{"formula": "Si2CN4", "sg": "Aea2", "xc": "DFT (PBEsol)", "unit-cell parameter a [Å]": 5.508, "lattice parameter b [Å]": 14.01, "c [Å]": 4.874, "crystal density [g/cc]": 2.194, "mean nearest-neighbor separation [Å]": 1.498, "min. Si–1NN distance [Å]": 1.699, "lab value": "a = 5.44, b = 13.58, c = 4.81 Å (powder, diffraction, on the paper's own axes)"}
{"formula": "ZrSe3", "sg": "P21/m", "case": "+1.5% uniaxial strain parallel to [100]", "xc": "r2SCAN+D3(BJ)", "unit-cell parameter a [Å]": 5.507, "lattice parameter b [Å]": 3.752, "c [Å]": 9.452, "crystal density [g/cc]": 5.628, "mean nearest-neighbor separation [Å]": 2.538, "min. Se–1NN distance [Å]": 2.346, "lab value": "ZrSe3 (P21/m): a = 5.411, b = 3.749, c = 9.44 Å (on the paper's own axes)"}
{"formula": "HfNbO4", "sg": "P-4m2", "xc": "DFT (PBEsol)", "unit-cell parameter a [Å]": 3.542, "c [Å]": 5.038, "crystal density [g/cc]": 8.809, "mean nearest-neighbor separation [Å]": 2.048}
{"formula": "TaWMoN3", "sg": "R3", "case": "-1.5% (0001) biaxial strain", "xc": "DFT (PBE)", "unit-cell parameter a [Å]": 4.954, "c [Å]": 8.688, "crystal density [g/cc]": 13.56, "mean nearest-neighbor separation [Å]": 2.189, "min. N–1NN distance [Å]": 2.186, "longest center-to-vertex distance in the N coordination polyhedron [Å]": 2.203}
{"formula": "Al5C3N", "sg": "P63/mmc", "case": "-2% uniaxial strain parallel to [0001]", "xc": "DFT (PBEsol)", "unit-cell parameter a [Å]": 3.343, "c [Å]": 20.41, "crystal density [g/cc]": 3.108, "mean nearest-neighbor separation [Å]": 1.947, "min. N–1NN distance [Å]": 1.930, "longest center-to-vertex distance in the N coordination polyhedron [Å]": 1.965, "lab value": "unstrained Al5C3N (P63mc): density = 3.039 g/cm³ (X-ray density, X-ray diffraction)"}
{"formula": "PbCdSSe", "sg": "R3m", "xc": "r2SCAN+rVV10", "unit-cell parameter a [Å]": 4.018, "c [Å]": 20.97, "crystal density [g/cc]": 7.319, "mean nearest-neighbor separation [Å]": 2.824, "min. Pb–1NN distance [Å]": 3.021, "longest center-to-vertex distance in the Pb coordination polyhedron [Å]": 3.038}
{"formula": "NbWTi2O8", "sg": "Pm", "case": "+2.4% (100) biaxial strain", "xc": "DFT (PBEsol)", "unit-cell parameter a [Å]": 4.610, "lattice parameter b [Å]": 2.961, "c [Å]": 9.728, "crystal density [g/cc]": 6.260, "mean nearest-neighbor separation [Å]": 1.965, "min. O–1NN distance [Å]": 1.917}
{"formula": "GeTiO3", "sg": "Amm2", "case": "at 8 gigapascals", "xc": "DFT (PBE)", "unit-cell parameter a [Å]": 3.752, "lattice parameter b [Å]": 5.479, "c [Å]": 5.695, "crystal density [g/cc]": 4.780, "mean nearest-neighbor separation [Å]": 1.861, "min. Ge–1NN distance [Å]": 1.938}